Computed values

zirconium oxysulfide (P-4m2, #115) by MACE-MPA-0 (machine-learned potential) → volume 19.2 Å³/atom; vs experiment: ZrOS (P213): volume = 15.40 Å³/atom (diffraction)
Au1 Bi1 Te2 (R3m, #160) by GGA-PBEsol → DOS within ~0.2 eV of EF 0.573 states/eV per atom, ⟨vF⟩ 6.659 10⁵ m/s
zinc tin nitride (P-6m2, #187) by PBE+D3(BJ) → heat of formation 0.74 eV/atom
Al3InN4 (P-43m), at 1.5 GPa by GGA-PBE → lattice parameter a 4.545 angstrom, calculated density 4.454 g/cm3, ⟨dNN⟩ 1.947 angstrom, shortest bond length from In to its first coordination sphere 2.124 angstrom, longest In–neighbour distance in the first coordination sphere 2.124 angstrom, relative volume change -0.847 %
Pb2GeGa5 (P3m1) by BLYP (remark: doubtful: it includes the strain energy of another functional's geometry) → heat of formation 0.10 eV/atom
O6 Ru1 Sr2 Ti1 (I4/m, #87), -1.2% biaxial strain parallel to (001) by GGA-PBE → strain along the (001) plane normal 0.913 %
In1 N2 Sc1 (R-3m, #166), -0.75% biaxial strain parallel to (0001) by AM05 → volume 11.9 Å³/atom
L10 AuAg, uniaxial strain ∥ [100]: -1.5% by PBE+D3(BJ) (remark: without LO-TO splitting) → highest optical phonon frequency at Γ 170 cm-1
half-Heusler MgCuBi (F-43m), +0.75% biaxial strain in the (110) plane by GGA-PBEsol (remark: without LO-TO splitting) → highest optical phonon frequency at Γ 196 cm-1
Hf1 Mo1 N2 (P-6m2, #187) by PET-OMat-S (machine-learned potential) → heat of formation -0.89 eV/atom
InAlP2 (P-4m2), -1% uniaxial strain along [001] by GGA-PBEsol → directional harmonic mean hole mass ⟨1/mh*⟩⁻¹ 0.248 m₀, total energy per atom referenced to zero strain 0.466 meV per atom, uniaxial stress (tension positive) -0.645 GPa
La2PbSnO6 (R-3) by LDA → calculated E_gap 2.07 eV
La1 Mg1 O4 Y1 (I4mm, #107) by r²SCAN (remark: doubtful) → directional harmonic mean hole mass ⟨1/mh*⟩⁻¹ 1.715 m₀
Ga1 N2 Sc1 (P3m1, #156) by GW (G0W0 from PBE) → calculated E_gap 3.08 eV
δ-MoN (P63mc), -0.8% biaxial strain in the (0001) plane by r²SCAN → volume 10.0 Å³/atom; vs experiment: unstrained MoN (P63mc): volume = 10.01 Å³/atom (diffraction)
Ge1 O8 Si1 Zn4 (I-4, #82), +3.6% [001]/[100] shear strain by GGA-PBEsol → ⟨dNN⟩ 1.777 angstrom, shortest bond length from Zn to its first coordination sphere 1.947 angstrom, longest Zn–neighbour distance in the first coordination sphere 1.987 angstrom